DFT results

VN (P6<sub>3</sub>mc, hexagonal) by PBE => theoretical electronic band gap 0.00 eV; vs experiment: VN (NaCl type, Fm-3m): band gap = 0 eV (a metal, no gap)
GeBi<sub>2</sub>S<sub>2</sub>Te<sub>2</sub> (R3m, rhombohedral), under 0.5 GPa by LDA => volume 26.0 A^3/atom
cubic BaTiO<sub>3</sub> (Pm-3m, cubic), under uniaxial strain of -3.6% in the [110] direction by PET-OMat-S (machine-learned potential) => total energy per atom referenced to zero strain 15.07 meV per atom, stress along the uniaxial loading direction (positive for tension) -10.45 GPa
ordered Sc<sub>0.5</sub>In<sub>0.5</sub>N (R-3m, rhombohedral), under uniaxial strain of +1.5% in the [0001] direction by GW (G₀W₀@PBE) => theoretical electronic band gap 2.50 eV
ordered In<sub>0.6</sub>Al<sub>0.4</sub>N (R3m, rhombohedral) by r²SCAN => CBM effective mass 0.12 m0
ordered AlAs<sub>0.5</sub>Sb<sub>0.5</sub> (P-4m2, tetragonal), using the Ga<sub>2</sub>AsSb cell parameters by SCAN => theoretical lowest direct bandgap 1.413 eV
MoRe3S4Te4 (R3m), +3% biaxial strain in the (0001) plane by r²SCAN => electronic DOS in a window of about ±0.4 eV centered on the Fermi energy 0.264 states/eV per atom
21R-SiC (R3m, rhombohedral), +1.5% [0001] uniaxial strain, lateral dimensions fixed by EDIP (force field) => total energy per atom referenced to zero strain 3.271 meV per atom, stress along the uniaxial loading direction (positive for tension) 6.691 GPa
ordered MoSe<sub>0.75</sub>Te<sub>1.25</sub> (Pm, monoclinic), under uniaxial strain of +3% in the [010] direction by rVV10 => total energy per atom referenced to zero strain 5.555 meV per atom, stress along the uniaxial loading direction (positive for tension) 2.242 GPa
CdWMoO<sub>6</sub>, two-dimensional structure by r2SCAN+rVV10 => electronic DOS in a window of about ±0.2 eV centered on the Fermi energy 0.334 states/eV per atom
SrPb<sub>3</sub> (Pm-3m, cubic) by PBEsol => volume 30.2 A^3/atom; vs experiment: SrPb3 (P4/mmm): volume = 30.84 Å³/atom (diffraction)
spinel HgCr<sub>2</sub>S<sub>4</sub>, under uniaxial strain of -3% in the [001] direction by PBE => magnetization M 0.86 μB/atom; vs experiment: unstrained HgCr2S4 (spinel, Fd-3m): saturation moment per atom = 0.764 μB